Simulation summary

When metacinnabar (HgS) is calculated with r²SCAN0, the calculated E_gap is 1.3 eV. Measurements on HgS (F-43m) find an optical gap of 0.54 eV (film, absorption edge from transmission and reflection).
When ordered Zr0.5Ti0.5Te0.25S0.25Se1.5 [Pm] (superlattice, 1/1 stacking) is calculated with LDA, the calculated E_gap is 0.0 eV.
We ran HSE06 on TaAsP [Cm] (remark: doubtful: so small a gap may close between the k-points) and found that its calculated E_gap is 0.0 eV.
We ran MS2 on Y2SrSe2S2 [P2/m] (superlattice, 1/1 stacking) and found that its calculated E_gap is 1.9 eV.